Calculated properties

## GaAl3AsSb3 [P3m1]
DFT (LDA) results
calculated bandgap energy: 0.0 eV

## rhombohedral YLuO₃ [R3̄], (101̄1) facet, 9.3 Å slab
DFT (r2SCAN) results
calculated bandgap energy: 3.3 eV

## Y2ZnSn [P21/m], (010) surface, 6.3 Å film
hybrid DFT (HSE06) results
calculated bandgap energy: 0.0 eV

## tetragonal LaCuGa₃ [I4mm], (100) facet, 4.2 Å slab
DFT (LDA) results
calculated bandgap energy: 0.0 eV
measured: bulk LaCuGa3 (I4mm): band gap 0 eV (a metal, no gap)

## orthorhombic CsIO₃ [Pmn2₁], (100) facet, 13.1 Å slab
hybrid DFT (HSE06) results
calculated bandgap energy: 4.8 eV
measured: bulk CsIO3 (R3m): band gap 4.2 eV (powder)

## Ti2S3Se [Pm]
r2SCAN+D3(BJ) results
calculated bandgap energy: 0.0 eV

## tetragonal CdSn₄Se₅ [I4/m]
DFT (LDA) results
calculated bandgap energy: 0.0 eV

## orthorhombic K₄Zn₂PbSn [Amm2]
hybrid DFT (HSE06) results
calculated bandgap energy: 0.6 eV

## hexagonal ordered Sn₀.₅Ge₀.₅ [P6₃mc], (101̄0) facet, hydrogen-terminated film, 15.0 Å thick
HSE12s results
calculated bandgap energy: 0.8 eV

## TiS [P63/mmc], (11-20) surface, 4.8 Å film
PBEsol+DMFT results
calculated bandgap energy: 0.0 eV

## tetragonal VNi₂Zn₃ [P4/mmm]
hybrid DFT (HSE06) results
calculated bandgap energy: 0.0 eV

## Fe5Si [P-3m1]
HSE12s results
calculated bandgap energy: 0.0 eV

## orthorhombic SrPb₂Te₃ [Immm]
DFT (LDA) results
calculated bandgap energy: 1.1 eV

## Mg₂CuAl, (0001)-oriented film, approximately 13 Å thick, indexed in the ordered unit cell, with Ca on the outermost Mg sites
hybrid DFT (HSE06) results
calculated bandgap energy: 0.0 eV

## rhombohedral FrRuF₆ [R3̄m]
DFT-PBEsol results
calculated bandgap energy: 1.3 eV

## MnPt2Ni4 [P-1]
hybrid DFT (HSE06) results
calculated bandgap energy: 0.0 eV

## orthorhombic NaC [Immm]
hybrid DFT (HSE06) results
calculated bandgap energy: 4.8 eV

## orthorhombic BaCaZnAs₂ [Cmc2₁], (010) facet, 8.5 Å slab
GLLB-SC results
calculated bandgap energy: 1.2 eV

## monoclinic Cd₂Mn₃O₈ [C2/m], (110) facet, 15.1 Å slab
HISS results
remark: not the ground state
calculated bandgap energy: 3.4 eV

## hexagonal TaCrAlC [P6₃mc], (101̄0) facet, 12.9 Å slab
DFT-PBEsol results
calculated bandgap energy: 0.0 eV

## tetragonal Nb₈Ir [I4/mmm], (100) facet, 14.5 Å slab
hybrid DFT (HSE06) results
calculated bandgap energy: 0.0 eV

## tetragonal Ir₈Pt [I4/mmm], (101) facet, 13.9 Å slab
hybrid DFT (HSE06) results
calculated bandgap energy: 0.0 eV

## MgMn2O8 [P-3m1], sheet, 2 layers
HSE06+D3 results
calculated bandgap energy: 3.1 eV

## triclinic MgTiO₃ [P1̄], (001) facet, 10.1 Å slab
mTASK results
calculated bandgap energy: 4.9 eV
measured: bulk MgTiO3 (R-3): band gap 3.7 eV (298 K)